Simulation summary

formula; symmetry; system; functional; remark; result; lab value
FeLi2Mn3O8; R-3m, No. 166; -; r²SCAN; -; maximum spin magnetic moment on a single atom 4.140 μ_B; -
YF3; Pnma; +3% biaxial strain in the (001) plane; PET-OMAD-S (machine-learned potential); -; atomic volume 12.1 A^3/atom; unstrained YF3 (Pnma): volume = 11.96 Å³/atom (diffraction)
AlCd7; P4/mmm, No. 123; -; GGA-PBE; -; D(E) averaged from about 0.2 eV below to about 0.2 eV above EF 0.341 states/eV per atom; -
CrO2Pd; C2/m, No. 12; biaxial ε∥ = -0.75%, (010) plane; GGA-PBE; -; "unit cell dimension a 4.966 angstrom; b lattice parameter 2.995 angstrom; c lattice constant 6.273 angstrom; mass per unit volume 7.011 g/cm3; mean nearest-neighbor separation 1.982 angstrom; shortest bond length from Pd to its first coordination sphere 2.013 angstrom"; -
O6ScSr2Ta; C2/c, No. 15; -; SevenNet-l3i5+D3(BJ) (machine-learned potential); -; formation enthalpy -3.30 eV/atom; -
Fe2MnNi5; Pmmm, No. 47; -; SevenNet-0 (machine-learned potential); without LO-TO splitting; maximum zone-center phonon frequency (no LO-TO splitting) 271 1/cm; -
AlCuRuW; Pmmm, No. 47; at 7.5 GPa; r²SCAN; -; "maximum first-shell Al–neighbour separation r_max 3.031 angstrom; volume change -2.999 %"; -
3C-CSi; F-43m, No. 216; -; GGA-PBE; -; bulk modulus B 214 GPa; bulk modulus = 211 GPa (B3, derived from elastic constants)
CuP2; P21/c; +2.4% uniaxial strain along [010]; HSE06+D3(BJ); -; calculated direct band gap 1.488 eV; -
BiMg2Rb2Sb; P4mm, No. 99; -; GW (G0W0 from PBE); -; calculated direct band gap 1.012 eV; -
HfNbTi2O8; P422; -0.8% biaxial strain in the (100) plane; GGA-PBEsol; -; c lattice constant 4.799 angstrom; -
fcc Ni; -; biaxially strained by +1.5% in the (111) plane, cell otherwise fixed; GGA-PBEsol; -; "D(E) averaged from about 0.2 eV below to about 0.2 eV above EF 1.709 states/eV per atom; average Fermi velocity 2.783 10⁵ m/s; spin polarization P close to the Fermi level -79.77 %; maximum spin magnetic moment on a single atom 0.629 μ_B; E(ε) − E(0) 7.236 meV/atom; ⟨σ∥⟩ (tension positive) 7.435 GPa"; unstrained Ni (fcc, Fm-3m): ordered moment = 0.6 μB (for Ni, 0 K, neutron diffraction)
BiNbO4; P-4m2, No. 115; -; GGA-PBEsol; -; formation enthalpy -1.95 eV/atom; -
ScY2AlN4; P-42m; -; revTPSS; -; atomic volume 15.2 A^3/atom; -
Co3GeSi2Ti3; P-62m, No. 189; biaxially strained by +1.6% in the (0001) plane, cell otherwise fixed; optB86b-vdW; -; D(E) averaged from about 0.2 eV below to about 0.2 eV above EF 0.847 states/eV per atom; -
Ga2AlInSb4; Pmm2; +1.5% uniaxial strain along [010]; GGA-PBE; -; atomic volume 32.0 A^3/atom; -
hawleyite (CdS); -; biaxial ε∥ = +3%, (111) plane; RPBE+D3; -; hole effective mass mh* harmonically averaged over directions 0.393 m₀; unstrained CdS (wurtzite, P63mc): hole mass = 0.8 m_e
FeMn2CSn; P4/mmm; +3% uniaxial strain along [100]; GGA-PBE; -; magnetic moment per atom 0.78 μB per atom; -
Fe3SSe2; P4/nmm, No. 129; biaxially strained by +1.6% in the (001) plane, cell otherwise fixed; LDA; -; magnetic moment per atom 0.00 μB per atom; -
CrFeTlZn; P4mm, No. 99; -; SevenNet-0 (machine-learned potential); not the ground state; lowest q = 0 optical phonon frequency ν_opt (minus sign if imaginary) 66.70 1/cm; -
LiSrAlF6; P312; on the lattice of LiCaAlF6; GW (G0W0 from PBEsol); -; calculated bandgap 11.99 eV; unstrained LiSrAlF6 (P-31c): optical gap = 10.4 eV (optical absorption edge)
Ta2WRu9; P4/mmm; +1% biaxial strain in the (001) plane; SevenNet-0 (machine-learned potential); -; atomic volume 14.9 A^3/atom; -
C2HfMoN2Zr2; Cm, No. 8; biaxial ε∥ = +0.75%, (001) plane; MACE-MPA-0 (machine-learned potential); -; atomic volume 12.3 A^3/atom; -
GeO8Si2Zr; C2/m, No. 12; biaxial ε∥ = +1.6%, (001) plane; r²SCAN; -; "hole effective mass mh* harmonically averaged over directions 1.550 m₀; E(ε) − E(0) 6.117 meV/atom; ⟨σ∥⟩ (tension positive) 6.819 GPa"; -